Compound & Symmetry & System & Functional & Result & observed \\
\hline
rhombohedral Ge$_{3}$Si$_{3}$N$_{8}$ & R3 & uniaxial strain ∥ [0001]: +1.5% & DFT (PBE) & lattice constant a 9.413 Å; lattice constant c 5.883 Å; density 4.571 g/cm³; mean distance to the nearest neighbour 1.778 Å; shortest distance from Si to its first shell of neighbours 1.748 Å; longest distance from Si to its first shell of neighbours 1.798 Å & - \\
NbSnPtS6 & Cm & - & PBE+D3(BJ) & lattice constant a 12.61 Å; lattice constant b 3.516 Å; lattice constant c 8.386 Å; density 5.566 g/cm³; mean distance to the nearest neighbour 2.430 Å; β of the conventional cell 105.9 ° & - \\
monoclinic Au$_{2}$PdInSn$_{4}$ & P2/m & +1.5% isotropic strain within the (001) plane & r2SCAN meta-GGA & lattice constant a 5.673 Å; lattice constant b 4.435 Å; lattice constant c 7.631 Å; density 9.436 g/cm³; mean distance to the nearest neighbour 2.775 Å; shortest distance from Pd to its first shell of neighbours 2.706 Å & - \\
ZnAl2O4 spinel & Fd-3m & -3% biaxial strain in the (001) plane & revPBE & electron effective mass 0.35 m_e & - \\
NbC & P-6m2 & on the lattice of NbN & DFT (PBE) & bulk modulus 340 GPa & unstrained NbC (Fm-3m): bulk modulus 300 GPa (room-temperature experiment of Brown et al. 1966) \\
CdGa2SnO6 & P-3m1 & - & HSE06 hybrid DFT & computed smallest direct gap 0.667 eV & - \\
rhombohedral Hf$_{2}$TiSe$_{6}$ & R$\bar{3}$ & uniaxial strain ∥ [11$\bar{2}$0]: -1.2% & PBE+D3(BJ) & volume 23 Å³/atom & - \\
orthorhombic SnSiO$_{4}$ & Pnc2 & - & DFT (PBEsol) & volume 10 Å³/atom & - \\
orthorhombic TaMoRuCo & Pmmm & - & DFT (PBEsol) & density 12.94 g/cm³; mean distance to the nearest neighbour 2.661 Å; lattice constant a 3.675 Å; lattice constant b 3.849 Å; lattice constant c 3.964 Å; mean distance from the Ta site to its 12 nearest neighbours 2.709 Å & - \\
NaLiClBr & R3m & - & optB88-vdW & volume 22 Å³/atom & - \\
Ag2ZnTiO4 & P-3m1 & - & DFT (PBEsol) & density 6.672 g/cm³; mean distance to the nearest neighbour 2.011 Å; lattice constant a 3.011 Å; lattice constant c 12.45 Å; mean distance from the Zn site to its 6 nearest neighbours 2.042 Å & - \\
wurtzite gallium arsenide & P6$_{3}$mc & - & DFT-LDA & bulk modulus 73 GPa & GaAs (cubic, F-43m): bulk modulus 75 GPa \\